[r2SCAN+D3(BJ)] AuAsTe in Cm, #8: heat of formation = 0.0 eV atom⁻¹
[PBEsol+DMFT] BiRuTa in F-43m, #216: largest screened d-shell local moment in the paramagnetic phase = 0.000 μB, largest equal-time local magnetic moment of any d shell = 1.441 μB
[RS-DDH] alpha-gallium oxide in R-3c, #167, under uniaxial strain of +4.5% in the [1-100] direction: calculated electronic band gap = 5.0 eV [measured: unstrained Ga2O3 (α, corundum, R-3c): band gap = 5.1 eV]
[PBEsol] Ba₂SbAsO₇ in Imma, #74 (remark: doubtful): average high-frequency dielectric constant = 4.727, long-wavelength refractive index n∞ averaged over polarisation directions = 2.174
[rMS-RPBEl] Pd₂ZrSr in P4/mmm, #123, (001) in-plane biaxial strain of -1.5%: DOS within ~0.2 eV of EF = 0.646 states/eV per atom, Fermi velocity averaged over the Fermi surface = 4.203 10⁵ m/s, strain energy = 4.611 meV atom⁻¹, half-trace of the in-plane stress tensor (compression negative) = -2.090 GPa
[LDA] CuIrBa₂ in R3m, #160: mean atomic volume = 32 Å^3/atom
[PBEsol] K2BeO2 in I4/mmm (remark: doubtful): reciprocal of the direction-averaged inverse hole effective mass = 2.409 m₀
[GW (G₀W₀@r2SCAN)] Ru₂ZrSi in Fm-3m, #225, under uniaxial strain of -3% in the [001] direction: calculated electronic band gap = 0.5 eV
[PBEsol] GaRhRuZr in F-43m, #216: Drude plasma energy ħω_p averaged over directions = 1.677 eV, product of resistivity and electron mean free path, averaged over directions = 86.43 10⁻¹⁶ Ω m², polycrystalline Poisson's ratio ν (Hill average) = 0.303, polycrystalline longitudinal elastic wave velocity vl = 5.802 km s⁻¹, transverse wave speed cT in a polycrystalline solid = 3.083 km s⁻¹, Debye temperature (elastic) = 414.9 K
[mBEEF] In₂Al₂YLa in P-3m1, #164, constrained to the LaYZn₂In₂ lattice: DOS within ~0.2 eV of EF = 0.464 states/eV per atom
[rSCAN] PtHfSi in F-43m, #216: reciprocal of the direction-averaged inverse hole effective mass = 0.402 m₀
[PBEsol] ordered CdSn₀.₅Si₀.₅As₂ in I-42m, #121, under uniaxial strain of +3.6% in the [100] direction: lowest Γ-point phonon frequency excluding acoustic modes (imaginary reported as negative) = 43.83 cm⁻¹
[vdW-DF-cx] In2Al3As3P2 in Imm2: reciprocal of the direction-averaged inverse hole effective mass = 0.213 m₀
[PBEsol] ZnRhHf₂ in P4/mmm, #123 (remark: without LO-TO splitting): highest-frequency Γ mode without LO–TO splitting = 166 cm⁻¹
[PBEsol] SrMgSe2 in R-3m: lowest Γ-point phonon frequency excluding acoustic modes (imaginary reported as negative) = 115.8 cm⁻¹, average high-frequency dielectric constant = 6.165, long-wavelength refractive index n∞ averaged over polarisation directions = 2.483, extraordinary minus ordinary refractive index = 0.021
[HSE06] MoRhCu in Imm2: lowest Γ-point phonon frequency excluding acoustic modes (imaginary reported as negative) = 154.7 cm⁻¹
[PBEsol] Mg2ZnC3N6 in C2/m, at 8 GPa (remark: without LO-TO splitting): highest-frequency Γ mode without LO–TO splitting = 2147 cm⁻¹
[r2SCAN+D3(BJ)-ATM] ordered Mg₀.₄Cd₀.₆S in Imm2, #44, (100) in-plane biaxial strain of +2%: mean atomic volume = 24 Å^3/atom
[BEEF-vdW] lithium gallium selenide in P-4m2, #115: mean atomic volume = 24 Å^3/atom [measured: LiGaSe2 (Pna21): volume = 22.98 Å³/atom (diffraction)]
[HSE06+BSE] normal spinel magnesium aluminate, under uniaxial strain of +1% in the [110] direction: refractive index at λ = 589 nm from the Bethe–Salpeter equation = 1.778 [measured: unstrained MgAl2O4 (cubic spinel, Fd-3m): refractive index = 1.72 (ceramic)]
[PBEsol] hcp silver: ρ_calc = 10.73 g/cm^3, average nearest-neighbor distance = 2.868 Å, length of lattice vector a = 2.868 Å, lattice parameter c = 4.685 Å, avg. distance from Ag to its 12 NNs = 2.868 Å [measured: a = 2.93, c = 4.79 Å (diffraction); Ag (Fm-3m): density = 10.5 g/cm³ (bulk)]
[MACE-MPA-0 (machine-learned potential)] SnGe₂SSeTe in Cm, #8: mean atomic volume = 27 Å^3/atom
[PET-OMAD-S (machine-learned potential)] ordered Mg₀.₂Hg₀.₄Zn₀.₄Se in I-4m2, #119: Hill shear modulus = 17.42 GPa, polycrystalline Young's modulus (Hill) = 47.16 GPa, elastic modulus C11 = 83.38 GPa, elastic modulus C12 = 30.32 GPa, elastic modulus C13 = 47.09 GPa, elastic modulus C33 = 68.09 GPa
[r2SCAN] CuKO in I4/mmm, #139: lowest Γ-point phonon frequency excluding acoustic modes (imaginary reported as negative) = 61.23 cm⁻¹
[r2SCAN+rVV10] Pt3NbSe2Te6 in P3m1 (remark: without LO-TO splitting): highest-frequency Γ mode without LO–TO splitting = 243 cm⁻¹
[LDA] NiCoO₃ in R-3, #148: net magnetization = 0.2 Bohr magnetons per atom
[r2SCAN] WHgZnO₄ in Cc, #9: mean atomic volume = 15 Å^3/atom
[TASK] Rb2PdSSe in Imm2: me* = 0.90 m₀
[rMGGAC] Na₂S₂O₅ in P2₁/m, #11: calculated electronic band gap = 3.9 eV
[r2SCAN] C2HgN2S2 in P21/c (remark: doubtful: it includes the strain energy of another functional's geometry): heat of formation = 0.3 eV atom⁻¹ [measured: C2HgN2S2 (thiocyanate, C2/m): formation enthalpy = 48 kcal/mol (single crystal)]
[PBEsol] Sc3S in Cmcm: heat of formation = -1.0 eV atom⁻¹
[PBEsol] Ti₆N in Cmmm, #65: heat of formation = -0.6 eV atom⁻¹